Calculated properties

| compound | symmetry | case | theory | remark | result | measured |
|---|---|---|---|---|---|---|
| RuNiAl2 | #123 | - | DFT-PBE | doubtful: it includes the strain energy of another functional's geometry | formation energy -0.68 eV per atom | - |
| Pb2CdS2Se | #156 | neutral selenium antisite on the sulfur site (next to 3 Cd and 3 Pb), supercell size: 24 atoms, reference: pure elements | DFT-r2SCAN | doubtful: it includes the strain energy of another functional's geometry | formation energy 0.01 eV | - |
| alpha-NaH2N | #70 | - | PET-OMAD-S (machine-learned potential) | - | volume 11.4 Å³ per atom | volume = 11.79 Å³/atom (diffraction) |
| CoPt | - | (11-20) film, about 8 Å thick ({110} on the underlying cubic axes), with Fe for the outermost Co | DFT (LDA) | - | mean distance to the nearest neighbour 2.510 Å; height between the outermost atoms 6.569 Å; distance from a replaced site to the nearest atom of the rest of the film 2.434 Å | - |
| Si6C5Ge | #8 | sulfur replacing carbon (site 3 of 5), 1/15 substitution | PET-OMat-S (machine-learned potential) | - | substitution energy 1.25 eV | - |
| t-hafnium dioxide (100) surface | - | 7.2 Å thick film | DFT-PBE | - | ionization energy 5.91 eV | - |
| orthorhombic cupric sulfide (001) surface | #63 | 13.7 Å thick film | DFT-PBE | - | density of states within about 0.2 eV of the Fermi level 0.232 states/eV per atom | - |
| K3Mo2O7I | #194 | vanadium replacing molybdenum, 1/4 substitution | DFT-PBEsol | - | net spin moment of the cell 1 μB; largest spin moment on one atom 0.245 μB | - |